Calculated properties

r²SCAN gives half-Heusler yttrium platinum antimonide (under uniaxial strain of -1.5% in the [111] direction) a V/N of 23.6 Å^3/atom. Experiment gives unstrained YPtSb (F-43m) a volume of 23.05 Å³/atom (diffraction). r²SCAN predicts that monoclinic Sr$_{2}$GaSi (C2) has a V/N of 29.4 Å^3/atom. BLYP predicts that rhombohedral MgCdHg$_{3}$S$_{5}$ (R3m) has a V/N of 28.0 Å^3/atom. r²SCAN gives Ag4Al3 (Immm) a V/N of 16.3 Å^3/atom. r2SCAN+rVV10 predicts that orthorhombic In$_{5}$AsP$_{2}$SO$_{2}$ (Pmm2) has a V/N of 24.6 Å^3/atom. BEEF-vdW gives monoclinic Pb$_{9}$Te$_{2}$Se (C2/m) a V/N of 34.8 Å^3/atom. HSE gives hexagonal TaPtCu (P-6m2) a V/N of 14.8 Å^3/atom. MACE-MPA-0 (machine-learned potential) gives trigonal Mg$_{2}$CdZn$_{3}$Se$_{6}$ (P3m1) a V/N of 20.5 Å^3/atom. PET-OMat-S (machine-learned potential) gives tetragonal ordered In$_{0.75}$Ga$_{0.25}$N (I-42m) a V/N of 14.9 Å^3/atom. PET-MAD-S 1.6+D3(BJ) (machine-learned potential) predicts that monoclinic Cd$_{2}$ZnO$_{3}$ (Cc) has a V/N of 14.4 Å^3/atom. DFT-LDA predicts that cubic NaAg$_{3}$ZrSe$_{4}$ (P-43m) (biaxially strained by -1% in the (111) plane) has a V/N of 25.7 Å^3/atom. r²SCAN gives KInMo2O8 (P-3m1) a V/N of 17.7 Å^3/atom. Experimentally, KInMo2O8 (Pnma) has a volume of 15.81 Å³/atom (diffraction). GFN1-xTB (tight binding) gives orthorhombic ordered InP$_{0.25}$As$_{0.75}$ (Pmm2) a V/N of 27.7 Å^3/atom. HSE12+SOC predicts that Ta5Mo (P4/mmm) has a V/N of 17.6 Å^3/atom. r²SCAN gives stannite-type SnHgCu2Te4 a V/N of 30.3 Å^3/atom. GGA-PBEsol predicts that HfZrAg (P4/nmm) has a V/N of 20.0 Å^3/atom. GGA-PBEsol gives half-Heusler MgNiSb (F-43m) a V/N of 18.1 Å^3/atom. r²SCAN gives cubic Mg$_{3}$Au$_{4}$Sn (Im-3m) a V/N of 18.4 Å^3/atom. DFT-LDA gives hexagonal RhCuAl$_{2}$ (P6$_{3}$mc) a V/N of 13.9 Å^3/atom. r2SCAN+D3(BJ)-ATM predicts that monoclinic ZrZnGa (C2/m) has a V/N of 16.9 Å^3/atom. r²SCAN gives rhombohedral ordered Ge$_{0.5}$Si$_{5.5}$C (R3m) (under uniaxial strain of -0.8% in the [0001] direction) a V/N of 17.4 Å^3/atom. GGA-PBEsol predicts that orthorhombic IrPt$_{2}$Al$_{3}$ (Cmmm) has a V/N of 14.0 Å^3/atom. MEAM (force field) predicts that cubic Pt$_{3}$Al (Pm-3m) (under uniaxial strain of -1.5% in the [111] direction) has a V/N of 14.4 Å^3/atom. r2SCAN+D3(BJ) gives triclinic In$_{2}$IClBr$_{4}$ (P1) a V/N of 32.4 Å^3/atom.